Calculated properties

| Compound | Symmetry | Case | Method | Remark | Result | experiment |
|---|---|---|---|---|---|---|
| skutterudite IrAs3 | - | Pb substitutional on As, on 1 of 24 sublattice sites | HSE | - | computed widest gap near the Fermi level 0.489 eV; computed gap between filled and empty levels 0.000 eV | - |
| ordered Ta0.5Nb1.5TiC3 | C2/m | (100) surface plane, 9.3 Å thick layer | HLE17 | - | density of states within about 0.2 eV of the Fermi level 0.471 states/eV per atom | - |
| ordered CdS0.5Te0.5 | I-42d | - | PET-OMat-S+D3(BJ) (machine-learned potential) | - | elastic constant C44 20.27 GPa; Poisson's ratio (Hill average) 0.373; longitudinal speed of sound in a polycrystal 3.451 km/s; transverse speed of sound in a polycrystal 1.551 km/s; elastic Debye temperature 168.4 K | - |
| ordered MgGa1.5Al0.5O4 | R3m | neutral Mg on the Ga site, supercell size: 28 atoms, reference: pure elements | LDA | doubtful: it includes the strain energy of another functional's geometry | formation energy 0.90 eV | - |
| CoPtNi3Al3 | Pm | neutral C interstitial, supercell size: 24 atoms, reference: pure elements | r²SCAN | - | formation energy 1.69 eV | - |
| ordered Fe2Co3Al0.5Ga0.5 | C2/m | - | r²SCAN | - | mean distance from Al to its 8 nearest neighbours 2.480 Å; mean distance from Ga to its 8 nearest neighbours 2.482 Å | - |
| NbFeSe2 | P21/c | Mn substitutional on Fe, on 1 of 8 sublattice sites | r²SCAN+D3(BJ) | - | density of states within about 0.4 eV of the Fermi level 0.386 states/eV per atom; spin polarisation near the Fermi level -21.54 %; net spin moment of the cell 15.19 μB; largest spin moment on one atom 3.209 μB | - |
| V4CuTe8 | F-43m | - | GGA-PBEsol | - | net magnetic moment 0.47 μB per atom | - |
| Rb4IrO4 | I4/m | neutral O self-interstitial, supercell size: 36 atoms, reference: pure elements | SevenNet-0 (machine-learned potential) | not the ground state | formation energy -1.21 eV | - |
| Hf3GeCN | P-3m1 | Si substituting for Ge, 1 in 6 | r²SCAN | - | density of states within about 0.4 eV of the Fermi level 0.290 states/eV per atom | - |
| CrMnAl2 | P4mm | (110) surface, 6.1 Å film | vdW-DF2 | - | work function 4.69 eV | - |
| η-Ti4Cu2O | - | Cr substitutional on Ti (6-fold site), on 1 of 16 sublattice sites | HSE | doubtful | substitution energy 1.47 eV | - |
| CrNi5 | P4/mmm | (101) surface, 9.5 Å film | r²SCAN+rVV10 | doubtful: the cells may be in different spin or electronic states, so their differences needn't come from the stated change | surface energy 2.82 J/m² | - |
| Mg2Mn2Te3Se | Fmm2 | - | GGA-PBEsol | not the ground state | mean distance from Se to its 4 nearest neighbours 2.555 Å | - |
| AlB5N6 | C2 | (100) surface, 7.9 Å film | HISS | - | computed smallest direct gap 4.292 eV | - |
| ScTiNi | P-62m | (10-10) surface plane, 3.6 Å thick layer | GGA-PBEsol | - | net magnetic moment 0.26 μB per atom | - |
| BiSbSeTe2 | R-3m | two-dimensional crystal, 2 layers thick | HISS+SOC | - | electron affinity 5.03 eV | - |
| Pt5In2 | Cccm | - | HSE | doubtful: it includes the strain energy of another functional's geometry | formation energy -0.50 eV per atom | - |
| purple gold (AuAl2) | - | vanadium substitutional on Au, on 1 of 8 sublattice sites | r²SCAN | doubtful | substitution energy 3.18 eV | - |
| plumboselite (Pb3SeO5) | Cmc21 | - | r²SCAN+rVV10 | - | volume 17.8 Å³ per atom | volume 18.11 Å³/atom (diffraction) |
| LaCu4Ga | F-43m | Zn substitutional on Cu, on 1 of 16 sublattice sites | AM05 | - | computed gap between filled and empty levels 0.000 eV | - |
| SrCa5Ag6 | P2/m | neutral Sr-on-Ca antisite (site 2 of 3), 24-atom cell, from the pure elements | r²SCAN | - | formation energy 0.11 eV | - |
| TiS2I2 | - | Sb substitutional on S (site 1 of 2) in a sheet, on 1 of 12 sublattice sites | optPBE-vdW | doubtful | electron affinity 5.17 eV | - |
| IrCo3Ni | R3m | (11-20) surface plane, 5.1 Å thick layer | LDA | - | work function 4.60 eV | - |